Simulation summary

[r2SCAN meta-GGA] Fe2Rh6AlGa3 (I4mm): magnetic moment = 0.73 μ_B/atom
[GGA-PBEsol] ScVN₂ (R3̄m, No. 166): Θ_D (elastic) = 926.5 K
[GGA-PBEsol] VMoN (P31m, No. 157): phonon-limited in-plane resistivity ρ_ab at 300 K = 53.20 μΩ cm, c-axis resistivity due to electron-phonon scattering at 300 K = 42.06 μΩ cm, dimensionless electron–phonon coupling λ_el-ph = 0.730, electron mean free path at 300 K = 2.237 nm
[r²SCAN+D3(BJ)-ATM] Lu₃NbO₇ (Cmcm, No. 63): calculated minimum direct band gap = 3.166 eV [measured: Lu3NbO7 (alloy, Fm-3m): band gap 3.8 eV (absorption edge in optical transmission)]
[r2SCAN meta-GGA] TiCoAl (I4mm), -0.5% uniaxial strain along [001]: phonon-limited in-plane resistivity ρ_ab at 300 K = 56.97 μΩ cm, c-axis resistivity due to electron-phonon scattering at 300 K = 39.55 μΩ cm, dimensionless electron–phonon coupling λ_el-ph = 0.601, electron mean free path at 300 K = 3.357 nm
[MACE-MPA-0 (machine-learned potential)] Sr2Si3GeO10 (P-1) (remark: without LO-TO splitting): highest Γ-point phonon frequency = 929 cm-1
[vdW-DF] Hf₄SnC₂Se (P6̄m2, No. 187): ΔH_f = -0.96 eV per atom
[GGA-PBEsol] Pb₇Ge₄Si (P3m1, No. 156): ΔH_f = 0.36 eV per atom
[GGA-PBEsol] Ge8S3SeTe4 (R-3m): ΔH_f = -0.15 eV per atom
[bond-order (force field)] 2H-gallium arsenide, +2.25% shear strain between [0001] and [11-20]: energy relative to the unstrained structure = 1.356 meV per atom, tangential stress = 0.841 GPa
[r²SCAN+D3(BJ)] V2TiS5Te (P3m1): volume per atom = 19.3 Å³ per atom
[rev-vdW-DF2] Sr₂SCl₂ (R3̄m, No. 166): electron effective mass = 0.72 m_0